Computed values

Q: What does PBEsol give for a (11-20) slab of rhombohedral SnGe3 (space group No. 160) (6.3-Å-thick slab passivated with hydrogen)?
A: The calculated Eg^dir is 1.375 eV.

Task: estimate the r²SCAN+rVV10 result for monoclinic ZnCdMg2O4 (space group No. 8).
Answer: calculated Eg^dir 1.638 eV

Q: What does HSE06@PBE give for a 2D slab of monoclinic aluminium monotelluride (space group No. 12) (thickness of 2 layers)?
A: The calculated Eg^dir is 2.481 eV.

Q: What does HSE06 give for rhombohedral trimagnesium dinitride (space group No. 167)?
A: The calculated Eg^dir is 2.344 eV.
Experiment gives Mg3N2 (anti-bixbyite, Ia-3) a band gap of 2.8 eV.

Task: estimate the TPSS result for a 2D slab of orthorhombic platinum disulphide (space group No. 61) (thickness of 3 layers).
Answer: calculated Eg^dir 1.698 eV

Task: estimate the HISS+SOC result for rhombohedral ZrLa2CaO6 (space group No. 148).
Answer: calculated Eg^dir 6.744 eV and harmonic average of the effective mass of holes over crystal directions 1.719 m_0

Q: What does r²SCAN+D4 give for a 2D slab of monoclinic digallium pentatelluride (space group No. 12) (1-layer)?
A: The calculated Eg^dir is 1.148 eV.
In experiments on Ga2Te5 (I4/m), the smallest direct gap is 1.36 eV (film, optical absorption corrected for scattering).

Task: estimate the rev-vdW-DF2 result for a (10-10) thin film of CdCaCs2I6 (roughly 7 Å in thickness, outermost I sites occupied by Br).
Answer: calculated Eg^dir 2.775 eV

Task: estimate the HSE06 result for tetragonal RuCs2O2Cl4 (space group No. 139).
Answer: calculated Eg^dir 3.273 eV and harmonic average of the effective mass of holes over crystal directions 4.398 m_0

Task: estimate the r²SCAN result for monoclinic ZnCd4SeTe4 (space group No. 8).
Answer: calculated Eg^dir 1.100 eV

Q: What does PBEsol give for a (100) slab of orthorhombic BiBa4I5 (space group No. 71) (film thickness 5.2 Å)?
A: The calculated Eg^dir is 1.537 eV.

Task: estimate the r²SCAN result for a (100) slab of tetragonal ScY4Sb5 (space group No. 87) (film thickness 4.8 Å).
Answer: calculated Eg^dir 0.584 eV